Crystal & Symmetry & System & experimental value & Theory & Remark & Result \\
\hline
Ta2Os & P-3m1 & - & - & MACE-MPA-0 (machine-learned potential) & - & volume 17 Å³ per atom \\
Ba2HfOS3 & Immm & -1% biaxial strain in the (001) plane & - & vdW-DF-cx & - & energy relative to the unstrained cell 3.233 meV/atom; mean in-plane stress, positive in tension -2.234 GPa \\
BaSrAl4S4Se4 & C222 & - & - & hybrid DFT (HSE06) & - & formation energy -1.5 eV per atom \\
Ba2MgS2Br2 & I4/mmm & +2.4% biaxial strain in the (001) plane & - & DFT (PBEsol) & - & energy relative to the unstrained cell 8.452 meV/atom; mean in-plane stress, positive in tension 1.891 GPa \\
Nb3Si5C8 & P3m1 & at 4 GPa & - & DFT (r2SCAN) & - & volume 12 Å³ per atom \\
Fe4Ir2GaSn & P-4m2 & - & - & DFT (PBEsol) & - & lowest optical phonon at the zone centre (negative if imaginary) 70.84 cm⁻¹ \\
ordered ZnS0.25Se0.75 & Amm2 & - & - & DFT (PBEsol) & - & calculated smallest direct gap 1.314 eV \\
LaHI2 & R3m & - & - & HSE06+BSE & doubtful & binding energy of the lowest direct exciton 0.478 eV; energy of the lowest bright exciton 3.535 eV; refractive index at 589 nm with excitons 2.423 \\
NiRuAl3 & Cmmm & - & - & r²SCAN+rVV10 & - & formation energy -0.6 eV per atom \\
Fe6GaSi & P-6m2 & - & - & DFT (PBEsol) & - & net magnetic moment 1.5 μB per atom \\
ordered CsHgBrI1.5Cl0.5 & Pm & +0.8% uniaxial strain along [001] & - & hybrid DFT (HSE06) & doubtful: it relaxed to a cell whose proportions differ from the given one's by over 8% & calculated band gap 3.4 eV \\
NbRe3S2Se6 & P-6m2 & - & - & rev-vdW-DF2 & - & density 8.238 g/cm³; mean distance to the nearest neighbour 2.505 Å; lattice constant a 3.332 Å; lattice constant c 24.94 Å; mean distance from the Re site to its 6 nearest neighbours 2.495 Å \\
Ti2Ni2In & P4/mbm & - & - & DFT (r2SCAN) & - & lattice constant a 6.931 Å; lattice constant c 3.075 Å; density 7.374 g/cm³; mean distance to the nearest neighbour 2.554 Å \\
YCuSi & P4/nmm & at 3 GPa & YCuSi (P63/mmc) at ambient pressure: volume 18.49 Å³/atom (diffraction) & AM05 & - & volume 17 Å³ per atom \\
TcPt3O6 & Cmmm & -3% biaxial strain in the (010) plane & - & PET-MAD-S 1.6 (machine-learned potential) & doubtful: it relaxed to a cell whose proportions differ from the given one's by over 8% & volume 11 Å³ per atom \\
RbK2Cu3P2 & R-3m & +2.25% uniaxial strain along [11-20], other dimensions held & - & DFT (r2SCAN) & - & hole mass (harmonic mean over directions) 0.874 m_e; energy relative to the unstrained cell 1.697 meV/atom; uniaxial stress, positive in tension 0.992 GPa \\